Calculations on ordered Hf0.25Zr0.25Ti0.5O2 (C2/m) (uniaxial strain ∥ [001]: -1.5%) with GLLB-SC yield a computed lowest direct band-gap energy E_dir of 4.229 eV.
With HSE06@PBE, we obtain for layered hexagonal aluminum nitride (at a pressure of 10 GPa) a computed lowest direct band-gap energy E_dir of 5.086 eV. Measurements on AlN (F-43m) find a smallest direct gap of 5.93 eV (film, spectroscopic ellipsometry).
Calculations on InGa2BN4 (Cm) (at a pressure of 20 GPa) with HSE06@PBE yield a computed lowest direct band-gap energy E_dir of 2.546 eV.
Calculations on ordered CuGa0.5Al0.5O2 (P2/m) (constrained to the Cu2InAlO4 lattice) with PBEsol yield a computed lowest direct band-gap energy E_dir of 1.072 eV.
Calculations on La3YO6 (R-3) (-3% biaxial strain in the (0001) plane, other dimensions held) with HSE06@PBE yield a computed lowest direct band-gap energy E_dir of 5.729 eV.
With revPBE, we obtain for LiNbO3-type magnesium metasilicate (uniaxial strain ∥ [1-100]: -2.4%) a computed lowest direct band-gap energy E_dir of 5.045 eV. As measured, unstrained MgSiO3 (enstatite, Pbca) has a band gap of 8.8 eV (300 K, normal-incidence specular reflectance).
With PBE0@PBE, we obtain for Rb4HCl3 (P4/mmm) (-1.5% biaxial strain parallel to (100)) a computed lowest direct band-gap energy E_dir of 5.327 eV.
Calculations on ordered Ge0.25Si0.75 (P3m1) (-2% biaxial strain parallel to (10-10)) with PBEsol0 (remark: doubtful: the step to a band edge, which was taken from another method's bands, may not hold here) yield a computed lowest direct band-gap energy E_dir of 1.854 eV.
With HSE06+D3(BJ), we obtain for AgCuI2 (R-3m) (remark: doubtful: the step to a band edge, which was taken from another method's bands, may not hold here) a computed lowest direct band-gap energy E_dir of 1.349 eV.
With GW (G0W0@PBEsol), we obtain for ordered GaP0.5As0.5 (P-4m2) a computed lowest direct band-gap energy E_dir of 1.501 eV. In experiments on GaP0.5As0.5 (alloy, F-43m), the smallest direct gap is 2.04 eV (polycrystal, 1e+17 carriers per cm³, 300 K, electroreflectance).
Calculations on Ca2ZrSnO6 (Amm2) with PBE yield a computed lowest direct band-gap energy E_dir of 3.124 eV.
Calculations on silica (P6222) (+2% biaxial strain parallel to (0001)) with HSE06@PBE yield a computed lowest direct band-gap energy E_dir of 7.604 eV. Experiment gives unstrained SiO2 (P42/mnm) an optical gap of 8.75 eV (single crystal, 290 K, optical absorption threshold).
Calculations on HfSn3S7Se (Pm) (+2% uniaxial strain along [100], other dimensions held) with B3LYP (remark: doubtful: the step to a band edge, which was taken from another method's bands, may not hold here) yield a computed lowest direct band-gap energy E_dir of 1.551 eV.
With LDA+U, we obtain for Li2PbTiO4 (I-4m2) (at a pressure of 2 GPa) a computed lowest direct band-gap energy E_dir of 1.255 eV.
Calculations on ordered Ga1.5Al1.5AsN2 (Cm) with PBEsol yield a computed lowest direct band-gap energy E_dir of 1.897 eV.
With HSE06@PBE, we obtain for Ba2LaTaO6 (R-3) ((0001) in-plane biaxial strain of +4.5%, no out-of-plane cell relaxation) a computed lowest direct band-gap energy E_dir of 4.955 eV.